Calculated properties

compound & symmetry & system & functional & remark & result & expt. \\
\hline
tetragonal tungsten disilicide (001) surface & - & film 15.7 angstroms in thickness & DFT (PBEsol) & - & work function 4.55 eV & WSi2 (I4/mmm): work function 4.62 eV \\
KYS$_{2}$ (11-20) surface & R-3m & film 6.1 angstroms in thickness & HSE06@PBE & - & calculated band gap 3.05 eV & KYS2 (R-3m): optical gap 4.01 eV (at room temperature, from photoluminescence excitation spectra, on an Eu-doped single crystal) \\
Zn$_{2}$TiSnO$_{6}$ & R3 & - & DFT (PBEsol) & - & calculated band gap 2.56 eV & - \\
NaHg2 & P6/mmm & - & DFT (PBE) & doubtful & density of states within about 0.2 eV of the Fermi level 0.381 states/eV per atom; mean Fermi velocity 8.454 10⁵ m/s & - \\
NbCo$_{3}$ & P6$_{3}$/mmc & - & WC & doubtful: the average over energy may be far from the value at the Fermi level itself, and can even change the other way & density of states within about 0.4 eV of the Fermi level 1.116 states/eV per atom & - \\
SnTe & R-3m & neutral Sn vacancy, under +0.75% of biaxial strain in the (0001) plane, 32-atom cell & AM05 & - & calculated gap between filled and empty levels 0.000 eV & - \\
MnP-type IrSi & Pnma & (001) surface, 12.6 Å film & DFT (PBEsol) & doubtful: it includes the strain energy of another functional's geometry & surface energy 2.42 J/m2 & - \\
Mo$_{5}$As$_{4}$ (110) surface & I4/m & film 6.8 angstroms in thickness & PET-OMat-S (machine-learned potential) & - & surface energy 0.94 J/m2 & - \\
MoReSn$_{2}$S$_{8}$ & Pmm2 & Bi substitutional on Sn (BiSn) (site 2 of 2), 1 in every 4 substituted & PET-OMat-S (machine-learned potential) & doubtful: it includes the strain energy of another functional's geometry & substitution energy 0.67 eV & - \\
CoZnTe$_{2}$ & P-4m2 & neutral Co self-interstitial (Co$_\text{i}$), biaxially strained by +3% in the (001) plane, supercell of 32 atoms, pure-element chemical potentials & DFT (r2SCAN) & doubtful: it includes the strain energy of another functional's geometry & formation energy 1.37 eV & - \\
ordered Hf$_{0.5}$Zr$_{0.5}$N (110) surface & P4/mmm & film 9.0 angstroms in thickness & MACE-MPA-0 (machine-learned potential) & - & surface energy 1.38 J/m2 & - \\
ordered Si$_{0.5}$Ge$_{0.5}$ & P1 & - & HSE03 & - & calculated widest gap near the Fermi level 0.950 eV; calculated gap between filled and empty levels 0.950 eV & Si0.5Ge0.5 (alloy, amorphous): optical gap 1.45 eV (film, hydrogenated a-Si,Ge:H, about 50 at.% Ge, glow discharge, Tauc plot) \\